Computed values

SnSb in No. 191, at 6 GPa / PET-OMat-S (machine-learned potential) / volume per atom: 26.2 Å^3/atom; vs expt.: SnSb (Fm-3m) at ambient pressure: volume = 28.79 Å³/atom (diffraction)
ordered Ga0.5Al0.5Sb in No. 8 / r2SCAN / volume per atom: 29.2 Å^3/atom
HScO2 in No. 205 / PET-OMat-S+D3(BJ) (machine-learned potential) / volume per atom: 8.8 Å^3/atom
PbCaHf2O6 in No. 121 / PBE / volume per atom: 13.7 Å^3/atom
ordered Si0.5Ge0.5 in No. 51 / GFN1-xTB (tight binding) / volume per atom: 23.1 Å^3/atom
CoCu in No. 227 / PBEsol / volume per atom: 10.9 Å^3/atom
ordered AlSe0.5S0.5 in No. 31, uniaxially strained by +1.6% along [100] / PBE / volume per atom: 25.6 Å^3/atom
YIn2Cu3O6 in No. 12, uniaxially strained by +2.4% along [001] / PBEsol / volume per atom: 14.2 Å^3/atom
Ti3Ta3Al2C4 in No. 156 / PBE / volume per atom: 13.1 Å^3/atom
La2YLuO6 in Pm / LDA / volume per atom: 13.9 Å^3/atom
ordered BiSbSe1.5Te1.5 in No. 8 / PET-OMAD-S+D3(BJ) (machine-learned potential) / volume per atom: 28.5 Å^3/atom
PtCu3 in Pm-3m / optB88-vdW / volume per atom: 13.0 Å^3/atom
β-Ag2Te in No. 14, (010) biaxial strain, ε = -0.8% / PBE / volume per atom: 23.3 Å^3/atom; vs expt.: unstrained Ag2Te (P21/c): volume = 22.61 Å³/atom (diffraction)
Bi4S3Te3 in R3m / PBE+D3(BJ) / volume per atom: 29.2 Å^3/atom
Cs2HgCl4 in No. 4 / PET-OMat-S (machine-learned potential) / volume per atom: 40.9 Å^3/atom; vs expt.: Cs2HgCl4 (Pnma): volume = 35.38 Å³/atom (diffraction)
O3-LiCoO2, (0001) biaxial strain, ε = +1% / vdW-DF2 / volume per atom: 8.9 Å^3/atom; vs expt.: unstrained LiCoO2 (R-3m): volume = 8.04 Å³/atom (298 K, diffraction)